First-principles data

When AlCaSi [No. 109] is calculated with vdW-DF-cx, the density of states N(E) averaged over approximately E$_{F}$ ± 0.2 eV is 0.359 states/eV per atom.
When AuZn [No. 166] (4/4 superlattice) is calculated with r²SCAN, the electron-phonon resistivity at 300 K is 9.9 micro-ohm cm. Experimentally, AuZn (Pm-3m) has a resistivity of 7.9 μΩ cm (298 K).
When Rb2TlI3 [Immm] (+1.5% biaxial strain in the (001) plane) is calculated with r²SCAN, the ΔE vs. the undeformed cell is 1.385 meV per atom and the ⟨σ$_{∥}$⟩ (tension positive) is 0.298 GPa.
We ran r²SCAN on Sn$_{2}$Co [No. 140] (+1.2% [100] uniaxial strain) and found that its density of states N(E) averaged over approximately E$_{F}$ ± 0.2 eV is 0.443 states/eV per atom, its ΔE vs. the undeformed cell is 1.577 meV per atom and its uniaxial stress σ (positive in tension) is 2.358 GPa.
We ran r²SCAN+D3(BJ) on 2H-NbS$_{2}$ (biaxial ε$_{∥}$ = -1.2%, (0001) plane) and found that its mean atomic volume is 18.8 A^3/atom.
When hexagonal Gd2O3 [P-3m1] (-3.6% biaxial strain in the (10-10) plane) is calculated with TASK, the highest spin moment of any atom is 6.744 μ_B.
When ZrNiSn [P63mc] is calculated with HSE, the density of states N(E) averaged over approximately E$_{F}$ ± 0.2 eV is 0.174 states/eV per atom.
We ran SOGGA on GeSi$_{10}$C [No. 156] (biaxial ε$_{∥}$ = -1%, (0001) plane) and found that its mean atomic volume is 18.2 A^3/atom.
When AlK$_{2}$H$_{5}$ [No. 123] is calculated with N12, the mean atomic volume is 15.1 A^3/atom.
We ran HSE on BaCa2Br6 [P-31m] and found that its mean atomic volume is 37.5 A^3/atom.
We ran r²SCAN on CdCo2P2 [I4/mmm] (-0.75% biaxial strain in the (100) plane) and found that its mean atomic volume is 13.1 A^3/atom.
We ran rigid-ion Morse (force field) on ordered Sr$_{0.75}$Ca$_{0.25}$O [No. 65] and found that its mean atomic volume is 16.1 A^3/atom.
We ran r²SCAN on SnPbAgNaCl$_{6}$ [No. 146] and found that its CBM effective mass is 1.12 m₀.
We ran GGA-PBEsol on In$_{3}$Ta$_{2}$HfTi$_{6}$ [No. 65] and found that its mean atomic volume is 18.1 A^3/atom.
When AlLiS$_{2}$O$_{8}$ [No. 12] is calculated with HSE, the computed minimum direct band gap is 8.173 eV.
We ran DFT-LDA on ZnPb$_{3}$S$_{2}$Se$_{2}$ [No. 160] and found that its mean atomic volume is 23.9 A^3/atom.
When TiAl2 [Cmcm] is calculated with GGA-PBEsol (remark: doubtful), the Drude plasma energy ħω_p averaged over directions is 3.643 eV and the direction-averaged ρλ is 13.42 10⁻¹⁶ Ω m².
When Ba4Te3O [Pm-3m] is calculated with optB86b-vdW, the mean atomic volume is 38.8 A^3/atom.
We ran GGA-PBEsol on AlZnBTe$_{4}$ [No. 82] (remark: without LO-TO splitting) and found that its ω$_{max}$(Γ) is 524 cm^-1.
When AuRbS [No. 63] is calculated with DFT-LDA, the mean atomic volume is 27.2 A^3/atom. In experiments on it, the volume is 29.63 Å³/atom (diffraction).
When Cr$_{2}$TiMo$_{3}$V$_{6}$ [No. 71] is calculated with GGA-PBEsol, the mean atomic volume is 13.4 A^3/atom.
When HgSb$_{2}$Se$_{2}$Cl$_{2}$ [No. 12] (biaxial ε$_{∥}$ = +1.6%, (001) plane) is calculated with r²SCAN, the longest center-to-vertex distance in the Se coordination polyhedron is 2.801 Å and the perpendicular strain ε$_{⊥}$ along the (001) normal is -1.576 %.
When Bi2S2Se [Immm] is calculated with GGA-PBEsol, the bulk elastic modulus is 40 GPa.
We ran r²SCAN on ZnMg$_{5}$O$_{6}$ [No. 164] (biaxial ε$_{∥}$ = +2.25%, (0001) plane) and found that its unit cell dimension a is 3.044 Å, its c is 14.44 Å, its crystallographic density D$_{x}$ is 4.055 g/cm^3, its mean nearest-neighbour (NN) spacing is 2.125 Å, its shortest Zn–neighbor distance in the first coordination shell is 2.154 Å and its longest center-to-vertex distance in the Zn coordination polyhedron is 2.154 Å.